- triclinic ZnCdAl2I8 (P1, No. 1): r²SCAN+D3(BJ) (remark: without LO-TO splitting) top optical phonon 384 cm⁻¹
- tetragonal TiWV2Ge2 (P4mm, No. 99): hybrid DFT (HSE06) (remark: without LO-TO splitting) top optical phonon 340 cm⁻¹
- orthorhombic BaBiO2I (Cmcm, No. 63): DFT-PBEsol energy of formation -1.95 eV per atom
- orthorhombic Ag2GeSiS4 (Fmm2, No. 42): SOGGA (remark: doubtful: it includes the strain energy of another functional's geometry) energy of formation -0.30 eV per atom
- tetragonal SrTiO3, under +3.6% shear between [110] and [001]: DFT-PBEsol calculated band gap 1.91 eV [experimental value: unstrained SrTiO3 (perovskite, I4/mcm): band gap = 3.26 eV (single crystal, 3 K, optical absorption)]
- Cd2Sn2P3Sb (C2): DFT (r2SCAN) volume 27.6 Å³ per atom
- triclinic Ag2PAsO6 (P-1, No. 2): DFT-PBEsol (remark: without LO-TO splitting) top optical phonon 923 cm⁻¹
- hexagonal HfAuAl (P6_3/mmc, No. 194): r²SCAN-L density of states within about 0.2 eV of the Fermi level 0.761 states/eV per atom
- orthorhombic VWS4 (Amm2, No. 38): r²SCAN+rVV10 density of states within about 0.2 eV of the Fermi level 0.169 states/eV per atom, spin polarisation near the Fermi level -69.51 %, largest spin moment on one atom 0.990 μB
- monoclinic Rb3BAs2 (C2/c, No. 15): DFT (LDA) calculated band gap 1.37 eV
- Ti2PdCu (P4/mmm): PBEsol+SOC density of states within about 0.2 eV of the Fermi level 1.368 states/eV per atom
- orthorhombic NiCu5Sn2 (Amm2, No. 38): DFT (r2SCAN) electron-phonon coupling constant λ 0.329, electrons' mean free path at 300 K 10.37 nm